NaMgPO4 [I-4], at 20 GPa | GGA-PBEsol | calculated band gap 5.6 eV
CsKTeBr4I2 [I-4m2] | LDA | calculated band gap 1.5 eV
LuP2Ru2 [No. 139] | MS-PBEl | calculated band gap 0.0 eV
GeSTl2 [No. 122] | HSE06 | calculated band gap 0.0 eV
AlGaO8Sb2 [No. 3], under biaxial strain of +1% in the (001) plane, other dimensions fixed | HSE06 | calculated band gap 3.5 eV
Li2MgSb2Zn [No. 115] | SOGGA | calculated band gap 0.8 eV
Hf4S2Se5Te [No. 156] | BEEF-vdW | calculated band gap 0.0 eV
hexagonal delafossite CuO2Sc, [0001], [11-20] shear strain component = +2.25% | mBJ | calculated band gap 2.4 eV; vs observed: unstrained CuO2Sc (phase not stated): optical gap = 3.3 eV
AlAsInP [No. 160], ε_biax = -1% in the (0001) plane | MS2 | calculated band gap 1.6 eV
CaOSZn [No. 186], under uniaxial strain of +1.5% in the [11-20] direction, other dimensions fixed | SCAN0 | calculated band gap 5.0 eV; vs observed: unstrained CaOSZn (P63mc): band gap = 3.7 eV (experimental value quoted from Sambrook et al. 2007)
Ga5Hf [No. 65], at the lattice parameters of HfAl5 | GGA-PBEsol | calculated band gap 0.0 eV
As2LuO8Sc [No. 119], [001], [100] shear strain component = +4.5% | GGA-PBEsol | calculated band gap 3.8 eV
As2BiCsZn4 [No. 123], under an applied pressure of 1 GPa | HSE06 (remark: doubtful) | calculated band gap 0.2 eV
HgMgS5Zn3 [No. 160], at the lattice parameters of CdHgZn3S5 | SG4 | calculated band gap 0.9 eV
AuKMgSe2 [No. 13] | DD-r²SCANH | calculated band gap 3.8 eV
CGe3Pb2 [No. 8] | r²SCAN+SOC | calculated band gap 0.0 eV
AlCsH6NaRb [No. 216], ε_biax = +0.5% in the (001) plane | HSE06 | calculated band gap 3.2 eV
As2LaMgNi2 [No. 164] | HISS | calculated band gap 0.0 eV
beta-O3Te, under biaxial strain of -3% in the (0001) plane, other dimensions fixed | HSE06 | calculated band gap 3.4 eV; vs observed: unstrained O3Te (VF3-type rhombohedral (phase I, beta-O3Te), R-3c): band gap = 3.25 eV (powder)
In2AlGaSe4 [P1] | LDA (remark: doubtful: it relaxed to a cell whose proportions differ from the given one's by over 8%) | calculated band gap 0.4 eV
AgO3P [No. 12] | r²SCAN+D4 | calculated band gap 1.3 eV
Ga2Sc2AlN5 [R3m], at 12 GPa | HSE06 | calculated band gap 1.8 eV
RbK3AuICl2 [Pm] | r²SCAN | calculated band gap 3.4 eV
O2Ti(B) [No. 12] | HSE06 | calculated band gap 4.3 eV; vs observed: band gap = 3.0 eV (TiO2 (B), n-type)